At the GW (G₀W₀@PBE) level, PbTe (space group Cmcm) shows a calculated energy gap of 0.82 eV. In experiments on PbTe (Fm-3m), the band gap is 0.3 eV (approximate).
According to DFT-PBE, hcp Li (space group P63/mmc) has an average volume per atom of 20.1 Å³/atom. Experimentally, Li (P63/mmc) has a volume of 21.34 Å³/atom (78 K, diffraction).